Calculated properties

At the r2SCAN level, OsRuFe2P8 (C2/m) (-1% uniaxial strain along [001]) shows an E_strained − E_unstrained of 2.004 meV/atom and a tension-positive uniaxial stress of -4.753 GPa. According to vdW-DF3-opt1, InGa3PSb3 (#25) has a formation energy from the elements of -0.14 eV/atom. According to r2SCAN, Mg4Sn3GeN8 (#1) has an effective mass of electrons of 0.20 m_e. At the HSE06 level, Pt7Au (#225) (remark: doubtful: it includes the strain energy of another functional's geometry) shows a formation energy from the elements of 0.01 eV/atom. At the PBEsol level, Nb2Pt3 (I4/mmm) shows a formation energy from the elements of -0.55 eV/atom. According to GLLB-SC, rutile SnO2 (P42/mnm) (at 5 GPa) has an effective mass of electrons of 0.26 m_e. Experiment gives SnO2 (P42/mnm) at ambient pressure an electron mass of 0.3 m_e (density-of-states). According to r²SCAN+SOC, In4N2PAs (#160) has an average volume per atom of 20.9 Å^3/atom. At the mBEEF level, YHfB4 (Immm) shows an average volume per atom of 10.8 Å^3/atom. At the HSE06 level, Ag2AuTlTiSe4 (#111) (using the Ag2AuTlTiS4 cell parameters) (remark: without LO-TO splitting) shows a maximum zone-center phonon frequency (no LO-TO splitting) of 330 cm⁻¹. At the r2SCAN level, Rb2WOCl5 (#107) (+1.5% strain applied along the [001] axis) shows a mean density of states in a window of roughly ±0.2 eV centred on E_F of 0.439 states/eV per atom, an E_strained − E_unstrained of 0.255 meV/atom and a tension-positive uniaxial stress of 0.243 GPa. According to PBEsol+D3(BJ), N (#71) has a calculated direct gap E_g,dir of 7.455 eV. Experiment gives N2 (Pa-3) an optical gap of 8.5 eV (film, 6 K, VUV absorption). According to AM05+SOC, Mg2ScAg (#216) has a mean density of states in a window of roughly ±0.2 eV centred on E_F of 0.604 states/eV per atom and an average band velocity magnitude at E_F of 3.963 10⁵ m/s. According to WC, Zr2TiAg (#123) has a calculated band-gap energy of 0.00 eV. According to r2SCAN, AgCuCdSiTe4 (#82) has a harmonic mean of the directional hole effective masses of 0.207 m_e. According to HSE06, Ca2Co3Ag (#166) has a lowest zone-center optical phonon frequency (negative if imaginary) of 100.7 cm⁻¹. According to HSE06, W2N (#59) has a formation energy from the elements of -0.12 eV/atom. Experiment gives W2N (Fm-3m) a formation enthalpy of -71 kJ/mol (298 K).